Computed values

DFT (r2SCAN) predicts that TiNbC2 in R-3m has a density of states within about 0.2 eV of the Fermi energy of 0.289 states/eV per atom.
DFT (PBEsol) predicts that ordered Sc3Mg0.5Cd0.5C in Fm-3m, no. 225 has a lattice constant a of 9.079 Å, a ρ of 3.820 g/cc, a mean nearest-neighbour distance of 2.458 Å, a shortest C–neighbor distance in the first coordination shell of 2.270 Å and a maximum first-shell C–neighbour separation r_max of 2.270 Å.
LAK predicts that BaCrSb2 in I4/mmm (at 6 GPa) has a magnetic moment of 0.00 μB per atom.
PBE+D3(BJ) predicts that trigonal iridium ditelluride (+3% biaxial strain in (0001), no Poisson relaxation) has a density of states within about 0.2 eV of the Fermi energy of 0.628 states/eV per atom, a mean magnitude of the group velocity on the Fermi surface of 5.325 10⁵ m/s, a strain energy of 25.73 meV/atom and a mean biaxial stress (tension positive) of 5.343 GPa.
DFT (r2SCAN) predicts that NbTa2N3 in P3m1, no. 156 has a V/N of 13.0 Å³/atom.
DFT (PBE) gives ordered In0.6Ga0.4N in R-3m, no. 166 a V/N of 11.7 Å³/atom.
MACE-MPA-0 (machine-learned potential) gives high quartz (silicon dioxide) (under biaxial strain of -0.8% in the (11-20) plane) a V/N of 13.9 Å³/atom. In the lab, unstrained SiO2 (P6222) shows a volume of 13.23 Å³/atom (diffraction).
DFT (PBE) predicts that LaYAu2Bi4 in P4mm has a ΔHf of -0.57 eV atom⁻¹.